Simulation summary

Formula, Symmetry, Case, experimental value, Method, Remark, Result
delafossite AgAlO2, R-3m, -, "band gap 3.2 eV (3-layer polytype, powder, diffuse reflectance)", PBE+U, -, calculated band gap Eg 1.67 eV
cubic Al3ScN4, Pm-3m, at p = 4 GPa, -, DFT-PBE, -, average volume per atom 9.2 Å^3/atom
hexagonal InAlN2, P-6m2, -, -, PET-MAD-S 1.6 (machine-learned potential), doubtful: it includes the strain energy of another functional's geometry, E_form -0.06 eV/atom
Mg2SnGeO6, R3, -, -, DFT-PBEsol, -, hole conductivity effective mass (directional harmonic mean) 1.855 m_e